Calculated properties

[SevenNet-l3i5 (machine-learned potential)] Pb2Te3 in #1: shear modulus (VRH average) = 7.72 GPa, Hill-averaged Young's modulus = 20.21 GPa, isotropic Poisson ratio (VRH) = 0.308, polycrystalline longitudinal sound velocity = 1.938 km s⁻¹, transverse sound velocity v_t of the polycrystalline aggregate = 1.020 km s⁻¹, elastic-constant Debye temperature T_D = 103.2 K
[SevenNet-l3i5 (machine-learned potential)] WCu4 in #87: volume per atom = 12.6 Å³/atom
[DFT (LDA)] NiAu2Sn4 in #166: electronic density of states near the Fermi level (within about 0.2 eV) = 0.463 states/eV per atom
[PET-OMat-S (machine-learned potential)] Cr8Al in #139, -1% axial strain in the [001] direction: strain energy E_s = 1.211 meV per atom, uniaxial stress (+ tensile, − compressive) = -3.318 GPa
[r2SCAN+rVV10] NaFeBi2O6 in #146 (remark: doubtful: it includes the strain energy of another functional's geometry): formation energy per atom = -1.44 eV/atom
[vdW-DF] LiRuO3 in #148 (remark: doubtful: the gap is so narrow that the bands may be crossed or inverted): theoretical E_g (direct) = 0.061 eV
[evGW0@r2SCAN] GaBP2 in #156, (11-20) plane strained biaxially by +1.6%: theoretical band gap = 0.95 eV
[HSE06+D3(BJ)] C22H15Cl2O6P in #1 (remark: doubtful): hole eff. mass (directional harmonic avg.) = 4.093 m_e
[DFT-PBEsol] NaBe4As3 in #166: volume per atom = 15.8 Å³/atom
[DFT-PBEsol] La4Au3Ga in #25: volume per atom = 26.6 Å³/atom
[DFT-r2SCAN] NiPdIn2 in Pmm2, +1% biaxial strain in the (001) plane: electronic density of states near the Fermi level (within about 0.4 eV) = 0.401 states/eV per atom, strain energy E_s = 1.907 meV per atom, mean biaxial stress (tension positive) = 1.751 GPa
[DFT-r2SCAN] θ-Al2Cu in #140: lattice parameter a = 5.987 Å, lattice constant c = 4.813 Å, D_calc = 4.524 g/cm³, mean nearest-neighbour distance = 2.504 Å, minimum pair distance r_min around Cu sites = 2.406 Å [observed: a = 6.066, c = 4.874 Å (θ (tetragonal)), density = 4.36 g/cm³ (θ)]
[PBEsol+D3(BJ)] SiC in #156, -1% axial strain in the [1-100] direction: hole eff. mass (directional harmonic avg.) = 0.654 m_e [observed: unstrained SiC (6H, P63mc): hole mass = 1 m_e]
[SOGGA] Sc6AsN5 in #157, (0001) plane strained biaxially by +0.5%: strain energy E_s = 0.165 meV per atom, mean biaxial stress (tension positive) = 0.292 GPa
[DFT (LDA)] alpha-SnSe in Pnma, +3.6% shear strain between [100] and [010]: theoretical band gap = 0.55 eV [observed: unstrained SnSe (Pnma): band gap = 0.9 eV (approximate)]
[DFT (LDA)] IrPtNi3Al5 in #99, (001) plane strained biaxially by +2.4%: electronic density of states near the Fermi level (within about 0.2 eV) = 0.357 states/eV per atom
[MACE-MPA-0 (machine-learned potential)] Ti7In4 in R-3m: volume per atom = 19.3 Å³/atom
[AM05] LaAu2Li2 in I4/mmm, -0.8% biaxial strain in the (001) plane: volume per atom = 20.3 Å³/atom
[MACE-MPA-0 (machine-learned potential)] Sc3HfN4 in Cmmm, -2% uniaxial strain along [001]: strain energy E_s = 6.368 meV per atom, uniaxial stress (+ tensile, − compressive) = -9.057 GPa
[SevenNet-l3i5 (machine-learned potential)] Co2InAg3Cu4 in Amm2 (remark: doubtful: it relaxed to a cell whose proportions differ from the given one's by over 8%): volume per atom = 14.7 Å³/atom
[TPSS] LuB2C2 in #127, applied [110]–[001] shear of +4.5%: electronic density of states near the Fermi level (within about 0.2 eV) = 0.159 states/eV per atom
[DFT-r2SCAN] CaGaAl in #194 (remark: doubtful: it relaxed to a cell whose proportions differ from the given one's by over 8%): electronic density of states near the Fermi level (within about 0.4 eV) = 0.404 states/eV per atom
[DFT-HSE06] Sr3WO6 in #12, (010) plane strained biaxially by +2%: theoretical band gap = 4.39 eV
[DFT-HSE06] Ta5Nb4 in Fmmm, -1.5% uniaxial strain along [010]: electronic density of states near the Fermi level (within about 0.2 eV) = 1.053 states/eV per atom, strain energy E_s = 2.339 meV per atom, uniaxial stress (+ tensile, − compressive) = -2.634 GPa
[DFT-r2SCAN] Pd3Ge in #194: volume per atom = 14.8 Å³/atom
[B3PW91] Au3NbTe4 in #215: theoretical band gap = 1.99 eV
[r2SCAN+D3(BJ)] C10H5Cl2NO2 in P-1, at 2 GPa (remark: doubtful): conduction-band effective mass = 4.47 m_e
[HISS] LaNiSi in I41md: theoretical band gap = 0.00 eV [observed: band gap = 0 eV (a metal, no gap)]
[r2SCAN+D3(BJ)] TiPt2S2Se4 in P-3m1, +1% biaxial strain in the (0001) plane: out-of-plane strain ε_⊥ for the (0001) orientation = -1.585 %
[r2SCAN+SOC] Zr5Rh4Co in #123: electronic density of states near the Fermi level (within about 0.2 eV) = 0.998 states/eV per atom
[DFT-HSE06] Pb7SnS6Se2 in #10, (100) plane strained biaxially by +3%: theoretical band gap = 0.48 eV
[DFT-r2SCAN] AgBi2PSe2 in #119: formation energy per atom = 0.03 eV/atom